Simulation summary

Within DFT (PBEsol), zinc gallium oxide spinel (at 6 gigapascals) (remark: without LO-TO splitting) is found to have a highest optical phonon frequency at Γ of 716 1/cm. As measured, ZnGa2O4 (Fd-3m) at ambient pressure has a highest zone-centre phonon of 706 cm⁻¹ (powder, Raman).

Cu$_4$SnAs$_{10}$ in R3m, no. 160 (same cell size and shape as Cu$_4$SnP$_{10}$) was studied in DFT (PBEsol) (remark: doubtful: the cells may differ in a second way, such as a distortion that only some of them made, so their differences needn't come from the stated change), where its computed E$_g$ equals 0.00 eV.